BiSb (bismuth antimonide) (space group F-43m) was studied in WC (remark: doubtful: it includes the strain energy of another functional's geometry), where its formation energy from the elements equals 0.33 eV atom⁻¹.
Within MACE-MPA-0 (machine-learned potential), Ta2HfC3 (space group I4/mmm) is found to have a bulk elastic modulus of 343 GPa.
Nb2ZrHfN4 (space group Pmmm) (+2.25% equibiaxial strain in (100)) was studied in MACE-MPA-0 (machine-learned potential), where its strain energy equals 13.80 meV/atom and its direction-averaged in-plane stress σip (positive for tension) equals 8.456 GPa.
Within DFT-PBE, LiHNb2O6 (space group R3) is found to have a harmonic mean of the directional hole effective masses of 1.748 m_0.
Within DFT-PBEsol, CsV2P2 (space group I4/mmm) is found to have a D(E) averaged from about 0.2 eV below to about 0.2 eV above EF of 0.941 states/eV per atom.
Within DFT (LDA), ZrSi2O6 (space group C222) (remark: doubtful) is found to have a harmonic mean of the directional hole effective masses of 1.824 m_0.
NbTaLi2O6 (space group R-3) was studied in DFT-PBE, where its harmonic mean of the directional hole effective masses equals 1.775 m_0.
MgCd2Se3 (space group P21) (+1% uniaxial strain along [010]) was studied in PET-OMAD-S (machine-learned potential), where its V/N equals 27.6 Å^3/atom.
GaInPAs (space group R3m) (+1% equibiaxial strain in (0001)) was studied in DFT-PBE, where its strain energy equals 1.919 meV/atom and its direction-averaged in-plane stress σip (positive for tension) equals 1.270 GPa.
Cr6CoCu (space group P-6m2) was studied in DFT-r2SCAN, where its total magnetic moment per atom equals 0.20 μB/atom.
Within revPBE, Cu3Pt7 (space group C2) is found to have a D(E) averaged from about 0.2 eV below to about 0.2 eV above EF of 1.202 states/eV per atom.
Within r2SCAN+rVV10, MnCl2 (manganese dichloride) (space group C2/m) is found to have a theoretical band-gap energy of 3.05 eV.
Within DFT-PBE, FeAlBi2O6 (space group Amm2) is found to have a maximum local spin moment of 3.901 Bohr magnetons.
W5Ta5N12 (space group P321) was studied in DFT-PBEsol, where its volumetric mass density equals 14.19 g/cm^3, its average distance from each atom to its closest neighbor equals 2.102 angstrom, its length of lattice vector a equals 5.048 angstrom, its c-axis lattice parameter equals 10.56 angstrom and its avg. NN distance at the W site (6 neighbors) equals 2.127 angstrom.
Within DFT-PBEsol, Ni4PdPtFe2 (space group Pmmm) (+2% equibiaxial strain in (001)) is found to have a V/N of 12.1 Å^3/atom.
As measured, unstrained SiO2 (C2221) has a volume of 15.08 Å³/atom (diffraction). Within DFT-PBEsol, orthorhombic tridymite (silicon(IV) oxide) (space group C222_1) (+1.5% axial strain in the [100] direction) is found to have a V/N of 15.7 Å^3/atom.
As measured, SiC (R3m) has a volume of 10.33 Å³/atom (diffraction). 4H-carborundum (initial space group P63mc) was studied in DFT-PBE, where its V/N equals 10.5 Å^3/atom.
Ba2TiTaO6 (space group P4/mmm) was studied in DFT-PBE, where its D(E) averaged from about 0.2 eV below to about 0.2 eV above EF equals 0.251 states/eV per atom.
Experiment gives Se (β, P21/c) at ambient pressure a band gap of 1.74 eV. Within DFT-HSE06, Se (space group P3221) (at 4.5 GPa) is found to have a theoretical lowest direct bandgap of 0.639 eV.
Within DFT (LDA), an atomically thin sheet of Sb2SeTe2 (in-plane εxx = εyy = +2.4%) is found to have a CBM effective mass of 0.09 m_0.
Sn2CdMgO6 (space group R3) (+1.5% axial strain in the [0001] direction) was studied in DFT-r2SCAN, where its length of lattice vector a equals 5.378 angstrom, its c-axis lattice parameter equals 14.65 angstrom, its volumetric mass density equals 6.384 g/cm^3, its average distance from each atom to its closest neighbor equals 2.071 angstrom, its minimum first-shell distance around O equals 2.043 angstrom and its distance from O to its farthest first-shell neighbor equals 2.215 angstrom.
Within MACE-MPA-0 (machine-learned potential), Zn3Hf (space group I4/mmm) is found to have a C44 of 61.98 GPa, a ν_VRH of 0.293, a polycrystalline P-wave velocity of 4.225 km s⁻¹, a transverse acoustic velocity vT in polycrystalline form of 2.287 km s⁻¹ and a θD from elastic constants of 298.7 K.
Within DFT-HSE06, ScGe2SbTe5 (space group P3m1) (+1.2% equibiaxial strain in (0001)) is found to have a theoretical band-gap energy of 0.62 eV.
Al2PAs (space group Pmn2_1) (+1.6% (001) biaxial strain, out-of-plane dimension fixed) was studied in DFT-PBEsol, where its theoretical lowest direct bandgap equals 1.524 eV.
Within DFT-PBE, AlGaN2 (space group P3m1) is found to have a V/N of 11.2 Å^3/atom.
Cr2OSI2 (space group Pmm2) was studied in HSEsol, where its total magnetic moment per atom equals 1.00 μB/atom.
Within DFT-PBEsol, TaVSe5 (space group I4mm) (at 6 GPa) is found to have a total magnetic moment per atom of 0.00 μB/atom.
When BP (F-43m) is measured, the volume is 11.68 Å³/atom (diffraction). zinc-blende BP (space group F-43m) was studied in DFT-PBE, where its V/N equals 11.8 Å^3/atom.
Experimentally, RuO2 (P42/mnm) has a volume of 10.45 Å³/atom (diffraction). RuO2 (space group P42/mnm) was studied in SevenNet-l3i5 (machine-learned potential), where its V/N equals 10.8 Å^3/atom.
As measured, Bi2Se3 (tetradymite, R-3m) has a band gap of 0.27 eV (298 K). Bi2Se3 (bismuth triselenide) (space group C2/c) was studied in HSE06@PBE, where its theoretical band-gap energy equals 0.99 eV.
Within PW91, BaSrRu2O6 (space group Imm2) is found to have a D(E) averaged from about 0.2 eV below to about 0.2 eV above EF of 0.440 states/eV per atom, a spin polarization near the Fermi level of -14.81 % and a maximum local spin moment of 1.141 Bohr magnetons.
Experiment gives Au3Pd (alloy, Fm-3m) a formation enthalpy of -32 kJ/mol (298 K, direct reaction calorimetry). Within DFT-PBEsol, L12 Au3Pd is found to have a formation energy from the elements of -0.07 eV atom⁻¹.